Simulation summary

With HISS, we obtain for ordered Mg0.25Cd0.25Hg0.5S in I-42m a lowest Γ-point phonon frequency excluding acoustic modes (imaginary reported as negative) of 34.85 cm⁻¹. In the lab, BaSe3 (P-421m) at ambient pressure shows a thermal conductivity of 1.07 W/(m K) (polycrystal, 295 K, total thermal conductivity of a semiconductor). With PET-MAD-S 1.6 (machine-learned potential), we obtain for BaSe3 in P-421m (0.5 GPa) a mean phonon thermal conductivity κ_ph at a temperature of 300 K of 1.008 W/m·K, a phonon thermal conductivity κ_ph in the plane normal to c at 300 K of 1.017 W/m·K, a phonon thermal conductivity along the c-axis at 300 K of 0.988 W/m·K and a mean κ_lat of the monoisotopic crystal at T = 300 K of 1.012 W/m·K. With GW (G0W0 from r²SCAN), we obtain for In2Si4O11 in P-1 a calculated smallest valence-to-conduction band gap at the same k-point of 4.936 eV. With r²SCAN+D3(BJ)-ATM, we obtain for TaMo3 in Immm (under +3% shear between [010] and [001]) a DOS within ~0.2 eV of E_F of 0.441 states/eV per atom, a mean Fermi speed of 7.591 10⁵ m/s, an E_strained − E_unstrained of 6.922 meV per atom and a σ_shear of 4.650 GPa. With DFT-LDA, we obtain for ordered VW0.5Mo0.5 in Fm-3m (3 GPa) a lowest Γ-point phonon frequency excluding acoustic modes (imaginary reported as negative) of 201.8 cm⁻¹. Calculations on In2Al5As6Sb in R3m (-2.25% (0001) biaxial strain, out-of-plane dimension fixed) with r²SCAN yield an E_strained − E_unstrained of 13.53 meV per atom and a half-trace of the in-plane stress tensor (compression negative) of -3.915 GPa. With r²SCAN, we obtain for D022 TaPd3 (under biaxial strain of +1.5% in the (001) plane) a lowest Γ-point phonon frequency excluding acoustic modes (imaginary reported as negative) of 116.5 cm⁻¹. With GGA-PBEsol, we obtain for Hf2RuCu in Fm-3m ([110] axis strained uniaxially by -0.8%) a lowest Γ-point phonon frequency excluding acoustic modes (imaginary reported as negative) of 117.1 cm⁻¹.